First-principles data

Experimentally, C (diamond, Fd-3m) has a band gap of 5.5 eV (300 K). Calculations on C (R3̄, no. 148) with GW (G0W0 from PBE) yield a calculated bandgap of 4.56 eV.

With HSE06@PBE, we obtain for Ga8Se5S3 (P3m1) (-4.5% biaxial strain in the (0001) plane, other dimensions held) a calculated bandgap of 2.02 eV.

Experimentally, CaF2 (Fm-3m) has a band gap of 12.0 eV (298 K). With GW (G0W0 from PBE), we obtain for fluorite CaF₂ a calculated bandgap of 10.63 eV.

With optB88-vdW, we obtain for HfZrN (Pm) (+1.5% biaxial strain in the (001) plane, other dimensions held) a calculated bandgap of 0.00 eV.

Calculations on OsTeSe (Pmn21) with PBE yield a calculated bandgap of 0.50 eV.

With HSE06, we obtain for CaBi2SnO6 (R-3) (+0.75% biaxial strain in the (0001) plane) a calculated bandgap of 4.06 eV.

Calculations on SnGeSi₄N₈ (Pm, no. 6) (-3% equibiaxial strain in (001), other strain components zero) with PBEsol yield a calculated bandgap of 3.04 eV.

As measured, Al3GaO6 (alloy, R-3c) has a band gap of 7.88 eV (film, XPS energy-loss onset). With PBE+D3(BJ), we obtain for Al₃GaO₆ (Cm, no. 8) (under biaxial strain of -1.5% in the (010) plane) a calculated bandgap of 4.09 eV.

When KI (B1 (NaCl-type), Fm-3m) is measured, the band gap is 6.2 eV. Calculations on B2 KI with PBE yield a calculated bandgap of 3.24 eV.

As measured, NaBiO3 (R-3) has a band gap of 2.62 eV. With WC, we obtain for NaBiO₃ (R3̄c, no. 167) a calculated bandgap of 0.50 eV.

Calculations on WMoCSi (Pmm2, no. 25) with PBE yield a calculated bandgap of 0.00 eV.

Calculations on Si₂N₂O (Cmc2₁, no. 36) with GW (G0W0 from PBE) yield a calculated bandgap of 7.09 eV.